Simulation summary

Ba2BiTaO6 (C2/m) by HSE06 => computed band gap 3.5 eV [experimental value: Ba2BiTaO6 (R-3): band gap = 3.2 eV (film, 40 nm, optical absorption)]
RhPd3H4 (Pm-3m) by PBEsol => formation energy -0.1 eV/atom
Li2SrNb2O7 (I4/mmm) by HSE06 => computed band gap 3.0 eV
TlBi3O4Br2 (Amm2) by r2SCAN => static dielectric constant 27
TlInI2 (R-3m), element: Tl by PBEsol, harmonic => frequency of the lowest optical phonon at the zone's centre by PBEsol (negative if imaginary) 41 cm⁻¹, highest phonon at Γ without the LO shift by PBEsol 74 cm⁻¹, lowest phonon among the waves that double the cell (negative if imaginary) by PBEsol 16 cm⁻¹, most imaginary phonon (negative, or 0 if there is none) by PBEsol 0 cm⁻¹, top of the phonon spectrum by PBEsol 96 cm⁻¹, mean phonon frequency by PBEsol 50 cm⁻¹
CsNa2MgP (P4/nmm) by r2SCAN+rVV10 => width of the clear window above the lowest plasmon 0.00 eV, width of the hyperbolic range of photon energy 0.49 eV, chroma C* 41, lightness L* 62, redness a* -4, yellowness b* 40
matlockite-type lead bromide fluoride by r2SCAN => electron effective mass 0.42 m_e
CsPbClF2 (P4mm) by HSE06 => computed band gap 4.2 eV
TaCoGe (F-43m) by r2SCAN => density 11.43 g/cm³, energy above competing phases -210 meV/atom, cohesive energy 5.99 eV/atom
half-Heusler ScPtSn, wavelength: 633, thickness: 10 by PBEsol, from the optical spectrum => plasma energy of the free electrons 4.15 eV
ScHfRu2 (Fm-3m) by linear response in PBEsol => electron-phonon coupling λ 0.14
Ac3In (Pm-3m) by PBEsol => formation energy -0.2 eV/atom
RaBaNi2O6 (Pmmn) by r2SCAN+U => density 7.04 g/cm³, energy above competing phases 1 meV/atom
scandium orthoaluminate (P6_3/mmc) by r2SCAN => electronic permittivity by r2SCAN 3.76
Ti2AlC MAX phase (P6_3/mmc) by r2SCAN => resistivity at 300 K of a square wire 8 nm wide in r2SCAN 16.9 μΩ cm
diindium trisulfide (I4_1/amd) by r2SCAN+rVV10 => static dielectric constant 12 [experimental value: static permittivity = 13.5]
BaPdCuSb2 (I-4m2) by r2SCAN+rVV10 => formation energy -0.7 eV/atom
Ga(NH3)F3 (Aem2) by crystal optics for second-harmonic generation (r2SCAN+rVV10's bands, shifted to HSE06's gap) => birefringence at 532 nm 0.007
scheelite-type lead molybdenum oxide by a calculation of effective masses (r2SCAN on HSE06's structure, without spin-orbit coupling) => hole mass in the lightest direction 1.307 mₑ, hole mass in the heaviest direction 3.798 mₑ, holes' distance to the next band at their edge 0.60 eV
Ta2BeB2 (P4/mbm) by r2SCAN => computed band gap 0.0 eV
chalcopyrite zinc germanium diphosphide by r2SCAN => electronic permittivity 10.52 [experimental value: electronic permittivity = 10.07 (chalcopyrite)]
gold(III) oxide chloride (P2_1/c) by r2SCAN+D4 => magnetic moment 0.0 μB/atom
Bi4SnTe7 (P-3m1) by HSE06 => computed band gap 0.7 eV
Ca2(CO3)F2 (Pbcn) by r2SCAN => volume 12 Å³/atom [experimental value: volume = 11.82 Å³/atom (diffraction)]